Calculated properties

When Pt4GeSi3 [Pm] ((100) plane strained biaxially by -3.6%) is calculated with SevenNet-l3i5 (machine-learned potential), the energy relative to the unstrained cell is 16.57 meV/atom and the mean in-plane stress, positive in tension is -3.921 GPa.

When intermetallic WIr [Pm-3m] is calculated with GGA-PBEsol, the volume is 15 Å³ per atom. In the lab, WIr (Pmma) shows a volume of 14.78 Å³/atom (diffraction).

We ran PET-MAD-S 1.6 (machine-learned potential) on akimotoite (MgSiO3) [R-3] and found that its bulk modulus is 201 GPa. As measured, it has a bulk modulus of 212 GPa (ilmenite, Brillouin scattering).

When intermetallic Fe7Co4Ni3 [P4/mmm] (at 8 GPa) is calculated with r2SCAN+rVV10, the density of states within about 0.4 eV of the Fermi level is 0.781 states/eV per atom, the spin polarisation near the Fermi level is -67.06 % and the largest spin moment on one atom is 2.998 μB.

We ran r²SCAN on La2MnPtO6 [P21/c] and found that its theoretical gap between filled and empty bands at the mesh's k-points, which can be wider than the band gap (0 if under 0.1 eV) is 1.24 eV.

When Ba2TiSnO6 (barium titanium tin oxide) [Fm-3m] is calculated with AM05 (remark: doubtful), the mean electron effective mass is 0.45 electron masses.

When Pb2HfTiO6 (lead hafnium titanium oxide) [I4/m] ((001) plane strained biaxially by -1.5%) is calculated with mBJ, the theoretical band gap is 2.9 eV.

When InGa5N6 (indium gallium nitride) [Cm] is calculated with HSE06@PBE, the theoretical band gap is 2.5 eV.